1. rutile SnO2: r2SCAN+D3(BJ) (remark: without LO-TO splitting) highest optical phonon frequency at Γ 772 cm-1; vs expt.: highest zone-centre phonon 777 cm⁻¹ (rutile, single crystal, B2g mode)
2. trigonal Hf3Zr3Al6C10 (P3m1, no. 156): DFT-r2SCAN DOS near E_F (about ±0.4 eV) 0.082 states/eV per atom
3. orthorhombic MgZn2O3 (Imm2, no. 44): RPBE (remark: doubtful: it includes the strain energy of another functional's geometry) formation energy -1.63 eV/atom
4. orthorhombic CdSnO3 (Pnma, no. 62): HSE06@PBE calculated bandgap 2.54 eV; vs expt.: band gap 3.0 eV (powder)
5. rhombohedral InGaO3 (R32, no. 155), biaxially strained by -2.25% in the (0001) plane: DFT-PBE effective mass of electrons 0.18 mₑ
6. monoclinic BeMg3O4 (Cm, no. 8): MACE-MPA-0 (machine-learned potential) (remark: without LO-TO splitting) highest optical phonon frequency at Γ 678 cm-1
7. Ca2FeNiO6 (P4/mmm): PET-OMat-S (machine-learned potential) incompressibility 120 GPa
8. LaZn2SnAs (P4/nmm): WC volume per atom 21.7 Å3/atom
9. tetragonal TiNiCu2Al8 (P422, no. 89): DFT-PBE DOS near E_F (about ±0.4 eV) 0.441 states/eV per atom
10. MgNb2O5 (Cmcm), on the lattice of MgTi2O5: DFT-PBEsol DOS near E_F (about ±0.4 eV) 0.331 states/eV per atom
11. tetragonal MgSnZn2O4 (P-42m, no. 111), uniaxial [001] strain of +0.8%: DFT-PBEsol (remark: doubtful) effective mass of electrons 0.41 mₑ
12. cubic PbZr3O4F6 (Fm-3m, no. 225), biaxially strained by -0.75% in the (001) plane: CHGNet 0.3.0 (machine-learned potential) volume per atom 12.1 Å3/atom
13. Ni2In3Al (Cmmm), on the lattice of Pt2In3Al: DFT-PBEsol calculated bandgap 0.00 eV
14. cubic Ag2Se (Fm-3m, no. 225), biaxially strained by -2.4% in the (001) plane: DFT-PBEsol calculated bandgap 0.00 eV; vs expt.: unstrained Ag2Se (P212121): band gap 0.2 eV (polycrystal)
15. tetragonal TiVC2 (P4/mmm, no. 123): WC calculated bandgap 0.00 eV
16. Mn3Co6Ga2Ge (P-3m1), -4.5% uniaxial strain along [11-20], other dimensions held: DFT-PBE (remark: doubtful) total magnetic moment per atom 1.09 μB per atom
17. Al2SeS, 2D sheet: revPBE (remark: doubtful) effective mass of electrons 0.52 mₑ
18. cubic BaTiO3, uniaxial [111] strain of -2.4%: PET-OMAD-S (machine-learned potential) volume per atom 12.4 Å3/atom; vs expt.: unstrained BaTiO3 (Pm-3m): volume 12.87 Å³/atom (diffraction)
19. orthorhombic Fe2PtNi (Cmmm, no. 65), uniaxial [001] strain of -2%: DFT-PBEsol total magnetic moment per atom 1.63 μB per atom
20. Se (P3121): r2SCAN+D3(BJ) (remark: doubtful: it relaxed to a cell whose proportions differ from the given one's by over 8%) effective mass of electrons 0.21 mₑ
21. rhombohedral HfGeSi4N8 (R3m, no. 160), biaxially strained by -2% in the (10-10) plane: PBE0@PBE calculated minimum direct band gap 3.488 eV
22. CuPt-ordered Ga2PAs (R3m): rSCAN volume per atom 21.7 Å3/atom
23. CuSnO2, sheet, +2.25% biaxial strain in its plane: DFT (LDA) (remark: doubtful) electron work function 5.42 eV
24. ZrTiSe4 (P21/m): DFT-HSE06 calculated minimum direct band gap 0.933 eV